First-principles data

1. AlMg6Sr2 in C2/m: DFT (r2SCAN) V/N 27.8 Å^3/atom
2. LiTl2MgCl5 in Cmc21: r²SCAN+rVV10 V/N 25.2 Å^3/atom
3. MgScO(BO3) in Pnma: DFT (r2SCAN) V/N 10.2 Å^3/atom
4. PuCa3O6 in R-3: DFT (r2SCAN) V/N 15.0 Å^3/atom
5. InMnLa2Se5 in Cmc21: r²SCAN+rVV10 V/N 25.1 Å^3/atom
6. Ta2La2CaN6 in I4/mmm: DFT (r2SCAN) V/N 14.8 Å^3/atom
7. Cu3K2CsAs2 in R-3m: r²SCAN+rVV10 V/N 25.3 Å^3/atom
8. AgCo4Nb in F-43m: DFT (r2SCAN) V/N 12.8 Å^3/atom
9. Ag5RuY6 in Cmmm: DFT (r2SCAN) V/N 23.1 Å^3/atom
10. C8H4N4S2 in P21/c: r²SCAN+rVV10 V/N 11.6 Å^3/atom [measured: volume = 12.11 Å³/atom (163 K, diffraction)]
11. Ga2Cu9Y in I41/amd: DFT (r2SCAN) V/N 13.6 Å^3/atom
12. Rb3Y2B3O9 in Pna21: DFT (r2SCAN) V/N 15.0 Å^3/atom [measured: volume = 14.88 Å³/atom (113 K, diffraction)]
13. EuUTe4 in Imm2: r²SCAN+rVV10 V/N 31.6 Å^3/atom
14. K2SbF6 in P42/mnm: DFT (r2SCAN) V/N 19.7 Å^3/atom
15. C6H10Cl2N2 in P-1: r²SCAN+rVV10 V/N 9.8 Å^3/atom [measured: volume = 10.32 Å³/atom (293 K, diffraction)]
16. Na2CaHfS4 in P2/m: DFT (r2SCAN) V/N 21.5 Å^3/atom
17. Ni4Ca2SiP3 in P4mm: DFT (r2SCAN) V/N 14.3 Å^3/atom
18. Zn5MgLa2 in Cmcm: DFT (r2SCAN) V/N 21.8 Å^3/atom
19. Au2Pd6Y in P42/mnm: DFT (r2SCAN) V/N 16.5 Å^3/atom
20. K2PtF6 in P-3m1: DFT (r2SCAN) V/N 14.7 Å^3/atom [measured: volume = 14.81 Å³/atom (diffraction)]
21. Sc6C2NSe3 in C2/m: DFT (r2SCAN) V/N 16.0 Å^3/atom
22. Zn9Cu4Y11 in Cmmm: DFT (r2SCAN) V/N 21.5 Å^3/atom
23. AgMg4Ba2Ge3 in P-4m2: DFT (r2SCAN) V/N 25.1 Å^3/atom
24. RaSr4Cl10 in R-3m: r²SCAN+rVV10 V/N 29.3 Å^3/atom